crystal & space group & case & functional & remark & result & experimental value \\
\hline
CaLaIn4 & Imm2 & - & hybrid DFT (HSE06) & - & lowest optical phonon at the zone centre (negative if imaginary) 32.60 cm⁻¹ & - \\
Cs3SO4H & P-43m & - & MACE-MPA-0 (machine-learned potential) & - & volume 24.4 Å³/atom & - \\
tetragonal YLu3Zn2In2 & #115 & - & PET-OMat-S (machine-learned potential) & - & bulk modulus 62 GPa & - \\
triclinic HgGaBr4 & #2 & at 4.5 GPa & HSE06+D3(BJ) & - & volume 25.4 Å³/atom & - \\
cubic LiZrPtGa & #216 & +4.5% biaxial strain in the (001) plane & PET-MAD-S 1.6 (machine-learned potential) & - & energy relative to the unstrained cell 20.89 meV/atom; mean in-plane stress, positive in tension 5.167 GPa & - \\
wurtzite zinc selenide & - & +5.4% shear strain between [11-20] and [1-100] & WC & - & computed band gap 1.40 eV & unstrained ZnSe (wurtzite, P63mc): band gap = 2.8 eV (0 K, direct) \\
orthorhombic Ni5Al & #65 & - & DFT (r2SCAN) & - & formation energy -0.27 eV/atom & - \\
monoclinic HfSi4C3Ge2 & #8 & - & DFT (r2SCAN) & - & lowest optical phonon at the zone centre (negative if imaginary) 62.57 cm⁻¹ & - \\
monoclinic K2CrOCl5 & #8 & - & hybrid DFT (HSE06) & without LO-TO splitting & highest zone-center phonon frequency 969 cm-1 & - \\
MgScAg2 & Fm-3m & - & DFT-PBEsol & - & electron-phonon coupling constant λ 0.328; electrons' mean free path at 300 K 7.540 nm & - \\
rhombohedral InGa6P7 & #160 & -1% biaxial strain in the (0001) plane & r2SCAN+rVV10 & - & computed smallest direct gap 1.647 eV & - \\
orthorhombic P2Te5 & #43 & - & DFT-PBEsol & - & lattice constant a 11.73 Å; lattice constant b 24.95 Å; lattice constant c 6.902 Å; density 4.604 g/cm³; mean distance to the nearest neighbour 2.531 Å & - \\
monoclinic Rb2HfCl2Br4 & #12 & - & DFT-PBEsol & - & static dielectric constant 8.8 & - \\
orthorhombic CdIr3 & #44 & - & hybrid DFT (HSE06) & - & density of states within about 0.4 eV of the Fermi level 0.491 states/eV per atom & - \\
orthorhombic Cs3TaTe2Po2 & #42 & - & r2SCAN+rVV10 & - & volume 48.3 Å³/atom & - \\
Ba2Cd2Au4LiZn & C222 & - & DFT (r2SCAN) & doubtful & density of states within about 0.2 eV of the Fermi level 0.411 states/eV per atom & - \\
MgVRh2 & P4/mmm & - & DFT (r2SCAN) & - & volume 14.3 Å³/atom & - \\
orthorhombic Ti2NbMoAl4 & #47 & - & TM & doubtful: it includes the strain energy of another functional's geometry & formation energy -0.34 eV/atom & - \\
tetragonal AuAlSe2 & #84 & - & DFT (r2SCAN) & without LO-TO splitting & highest zone-center phonon frequency 429 cm-1 & - \\
AgAlSe2 & P3m1 & +1% uniaxial strain along [1-100] & DFT-PBEsol & - & volume 21.0 Å³/atom & unstrained AgAlSe2 (I-42d): volume = 23.83 Å³/atom (diffraction) \\
tetragonal SrAgLaIn & #99 & - & DFT (r2SCAN) & - & resistivity times mean free path, ρλ (along c) 45.77 10⁻¹⁶ Ω m² & - \\
rhombohedral Mg2PI & #160 & - & PET-OMAD-S (machine-learned potential) & - & lowest optical phonon at the zone centre (negative if imaginary) 38.05 cm⁻¹ & - \\
monoclinic Lu2AgP2O & #12 & - & MACE-MPA-0 (machine-learned potential) & - & shear modulus (Hill average) 48.67 GPa; Young's modulus (Hill average) 125.4 GPa; Poisson's ratio (Hill average) 0.289; longitudinal speed of sound in a polycrystal 4.428 km/s; transverse speed of sound in a polycrystal 2.414 km/s; elastic Debye temperature 307.3 K & - \\
monoclinic TaNb3BiN3 & #8 & - & hybrid DFT (HSE06) & - & density of states within about 0.2 eV of the Fermi level 0.243 states/eV per atom & - \\